First-principles data

Compound, Symmetry, System, Theory, Volume [Å³ per atom], experimental value
cubic aluminium nitride, "F-43m, No. 216", -, DFT (r2SCAN), 10.4, AlN (P63mc): volume 10.43 Å³/atom (diffraction)
Zn3Sr2O5, "Immm, No. 71", at 4 GPa, PET-OMAD-S (machine-learned potential), 12.3, -
Pd3As, "I-4, No. 82", +2% biaxial strain in the (001) plane, DFT (r2SCAN), 15.5, -
zinc-blende indium monoantimonide, "F-43m, No. 216", -, PBE+D3(BJ)+SOC, 35.1, volume 33.85 Å³/atom (diffraction)
Hg4Se3Te, P3m1, -, DFT (r2SCAN), 31.0, -
Al2ScInSb4, "Pmm2, No. 25", -, PET-OMAD-S (machine-learned potential), 31.8, -
Li2TaNbO6, R3, -, DFT-PBE, 10.8, -
CaC2-type barium dicarbide, -, -, DFT-PBEsol, 22.4, -